| Compound | Space group | Method | Remark | Result | measured |
|---|---|---|---|---|---|
| KH4Cl5 | I-42m | HSE | - | theoretical direct gap Eg^dir 6.97 eV | - |
| YAlSeO6 | P312 | HSE | - | theoretical direct gap Eg^dir 5.27 eV | - |
| Al2GaLi3O6 | Pna2_1 | HSE | - | theoretical direct gap Eg^dir 6.32 eV | - |
| CaLi2Te2 | P-3m1 | HSE | - | theoretical direct gap Eg^dir 3.95 eV | - |
| δ-lithium aluminum oxide | - | HSE | - | theoretical direct gap Eg^dir 8.32 eV | - |
| Ca3Li4Si2N6 | C2/m | HSE | - | theoretical direct gap Eg^dir 3.60 eV | - |
| UNa4O5 | I4/m | HSE | - | theoretical direct gap Eg^dir 4.17 eV | - |
| quicklime | - | HSE | - | theoretical direct gap Eg^dir 5.73 eV | smallest direct gap 6.88 eV (NaCl type, single crystal, 2 K, direct gap at X point) |
| Ag2GeS3 | Cmc2_1 | HSE | - | theoretical direct gap Eg^dir 1.83 eV | smallest direct gap 2.13 eV (powder, UV-vis diffuse reflectance) |
| K2ZnI4 | P21 | HSE | - | theoretical direct gap Eg^dir 4.31 eV | - |
| FrLaO2 | P63/mmc | HSE | - | theoretical direct gap Eg^dir 4.15 eV | - |
| skutterudite Rh2Ge3Se3 | - | HSE | - | theoretical direct gap Eg^dir 1.04 eV | - |
| CdZrB2O6 | R-3 | HSE | - | theoretical direct gap Eg^dir 6.10 eV | - |
| SrBiO2Cl | Cmcm | HSE | - | theoretical direct gap Eg^dir 4.58 eV; theoretical Eg^SOC 4.22 eV; crystal density 5.98 g cm⁻³; ΔE vs. competing phases 7 meV/atom | band gap 3.5 eV (powder) |
| baddeleyite-type niobium oxynitride | P2_1/c | HSE | - | theoretical direct gap Eg^dir 2.88 eV | NbON (P21/c): band gap 2.1 eV (film) |
| Cd2B5O9At·H2O | P1 | r²SCAN | - | theoretical direct gap Eg^dir 3.17 eV | - |
| diopside (calcium magnesium metasilicate) | - | r²SCAN | - | theoretical direct gap Eg^dir 5.96 eV | - |
| BaSmCuS3 | Cmcm | HSE | 4f levels left out | theoretical direct gap Eg^dir 2.32 eV | - |
| MnLiP | P4/nmm | HSE | - | theoretical direct gap Eg^dir 2.01 eV | - |
| BaSb2Te2S2 | Pnma | r2SCANh | - | theoretical direct gap Eg^dir 1.13 eV; crystal density 5.30 g cm⁻³ | - |
| PbI2 | Pnma | HSE | - | theoretical direct gap Eg^dir 3.17 eV | PbI2 (P-3m1): band gap 2.6 eV (300 K) |
| Cs5GeP3 | P-62m | HSE | - | theoretical direct gap Eg^dir 0.84 eV | - |
| TaNbO5 | Pmn21 | PBE+D3 | - | theoretical direct gap Eg^dir 2.90 eV | - |
| MgCrMoO4 | C2 | HSE | - | theoretical direct gap Eg^dir 2.73 eV; crystal density 5.16 g cm⁻³ | - |
| Ca4GeSeS4 | Pmn2_1 | r²SCAN | - | theoretical direct gap Eg^dir 2.13 eV | - |
| spinel zinc thioaluminate | - | HSE | - | theoretical direct gap Eg^dir 3.46 eV | - |
| double perovskite lead scandium antimonate | - | HSE | - | theoretical direct gap Eg^dir 3.89 eV; crystal density 8.49 g cm⁻³; ΔE vs. competing phases 53 meV/atom | - |
| Sn2InI5 | I4/mcm | HSE | - | theoretical direct gap Eg^dir 2.12 eV | - |
| rock salt neodymium nitride | - | HSE | 4f levels left out | theoretical direct gap Eg^dir 0.66 eV | - |
| BiMg2KTe | I4mm | HSE | - | theoretical direct gap Eg^dir 1.99 eV | - |
| TlNaO | R-3m | HSE | - | theoretical direct gap Eg^dir 2.37 eV | - |
| Pb2IBr2Cl | Pmc2_1 | HSE | - | theoretical direct gap Eg^dir 3.46 eV | - |